Computed values

orthorhombic TaTlS₃ (space group Pnma) was studied in r2SCAN meta-GGA, where its cell volume per atom equals 23.8 A^3/atom. Experiment gives it a volume of 22.97 Å³/atom (diffraction).
Within GW (G₀W₀@PBE), CaTiO3 (space group R3m) is found to have a computed direct band gap of 4.723 eV. In experiments on CaTiO3 (orthorhombic perovskite, Pnma), the smallest direct gap is 3.5 eV (Gamma-Gamma, approximate).
Within PET-MAD-S 1.6 (machine-learned potential), InAl (space group R-3m) is found to have a cell volume per atom of 20.9 A^3/atom.
Within DFT (PBEsol), trigonal ordered Ga₀.₇₅Al₀.₂₅P₀.₈₇₅As₀.₁₂₅ (space group P3m1) is found to have a cell volume per atom of 20.5 A^3/atom.
Within PBE+D3(BJ), trigonal Bi₂SbTe₃ (space group P3m1) is found to have a formation enthalpy of -0.15 eV atom⁻¹.
tetragonal InTh₂ (space group I4/mcm) was studied in DFT (PBEsol), where its density of states within about 0.2 eV of the Fermi energy equals 0.992 states/eV per atom.
A sheet of copper aluminum telluride (uniaxially strained in-plane by +3%, normal to a shortest lattice vector) was studied in PW91, where its conduction band minimum below the vacuum level equals 3.92 eV.
monoclinic Ni₃PdGeSi₃ (space group Pm) was studied in DFT (PBE), where its minimum distance from Pd to its nearest neighbors equals 2.375 Å and its d_max from Pd to its first coordination shell equals 2.799 Å.
trigonal PdTeSe (space group P3m1) was studied in r2SCAN+rVV10, where its density of states within about 0.2 eV of the Fermi energy equals 0.429 states/eV per atom and its mean carrier speed at the Fermi energy equals 5.913 10⁵ m/s.
Within PET-OMat-S (machine-learned potential), rhombohedral ordered InP₀.₆As₀.₄ (space group R3m) is found to have a bulk modulus B of 53 GPa.
Within SevenNet-l3i5 (machine-learned potential), SiO2 (space group Ama2) is found to have a cell volume per atom of 15.9 A^3/atom. In experiments on SiO2 (P3121), the volume is 12.56 Å³/atom (diffraction).
tetragonal TaSiAs (space group P4/nmm) (+1% (001) biaxial strain) was studied in DFT (PBEsol), where its a-axis length equals 3.516 Å, its c equals 7.817 Å, its ρ_calc equals 9.757 g/cm³, its mean NN distance equals 2.614 Å, its minimum distance from Ta to its nearest neighbors equals 2.660 Å and its d_max from Ta to its first coordination shell equals 2.783 Å. Measurements on unstrained TaSiAs (tetragonal, P4/nmm) find a = 3.499, c = 7.857 Å.
Within r2SCAN meta-GGA, monoclinic Ni₄CoSi₁₀ (space group C2/m) (+1% (001) biaxial strain) is found to have a computed E_gap of 0.00 eV.
rhombohedral AlCuOSe (space group R3m) was studied in DFT-LDA, where its formation enthalpy equals -1.04 eV atom⁻¹.
Within PET-OMat-S (machine-learned potential), orthorhombic Ni₄PtCoFe₂ (space group Pmmm) is found to have a formation enthalpy of -0.12 eV atom⁻¹.
trigonal HfSi₃C₄ (space group P3m1) was studied in DFT (PBEsol), where its hole conductivity effective mass (directional harmonic mean) equals 2.101 m0.